DFT results

We ran PET-MAD-S 1.6 (machine-learned potential) on trigonal AlGa3N3P in P3m1 and found that its volume is 13 Å³/atom. When monoclinic NbLaBa2O6 in C2/m is calculated with SevenNet-l3i5 (machine-learned potential), the volume is 17 Å³/atom. Experimentally, it has a volume of 16.10 Å³/atom (diffraction). We ran GGA-PBEsol on tetragonal TiCaB4C4 in P4/m and found that its volume is 9 Å³/atom. We ran Stillinger-Weber (force field) on trigonal ZnS in P3m1 (-2.4% biaxial strain parallel to (0001)) and found that its volume is 19 Å³/atom. Experimentally, unstrained ZnS (4-layer polytype, P63mc) has a volume of 19.81 Å³/atom (diffraction). We ran GGA-PBEsol on orthorhombic GaInScN3 in Imm2 (+2.4% biaxial strain parallel to (001)) and found that its volume is 14 Å³/atom. When monoclinic MoNb2ZrN4 in Cm is calculated with r²SCAN, the volume is 11 Å³/atom. When H4NBr in P-43m is calculated with r2SCAN+rVV10, the volume is 10 Å³/atom. In experiments on it, the volume is 10.67 Å³/atom (diffraction). We ran PET-OMat-S (machine-learned potential) on monoclinic Ni2PdPtSi4 in Pm (+2.25% uniaxial deformation along [010]) and found that its volume is 14 Å³/atom. When GaAl2As3 in Imm2 is calculated with PET-OMAD-S+D3(BJ) (machine-learned potential), the volume is 22 Å³/atom. We ran optB88-vdW on MgSnO2 in P4mm and found that its volume is 18 Å³/atom. When cubic BiTiSrKO6 in F-43m is calculated with MACE-MPA-0 (machine-learned potential), the volume is 14 Å³/atom. We ran PET-OMat-S (machine-learned potential) on tetragonal Sn2LaKO6 in P4/mmm (+2% biaxial strain parallel to (110)) and found that its volume is 14 Å³/atom. When hexagonal Al2SeS in P-6m2 is calculated with PBE+D3(BJ), the volume is 23 Å³/atom. When monoclinic Pb7S6Se in C2/m (-1% uniaxial deformation along [001]) is calculated with GGA-PBE, the volume is 27 Å³/atom. We ran RPBE on orthorhombic Zn2MgSe3 in Imm2 (+1.5% uniaxial deformation along [001]) and found that its volume is 26 Å³/atom. We ran rigid-ion Morse (force field) on trigonal Zn2MgO3 in P3m1 and found that its volume is 12 Å³/atom.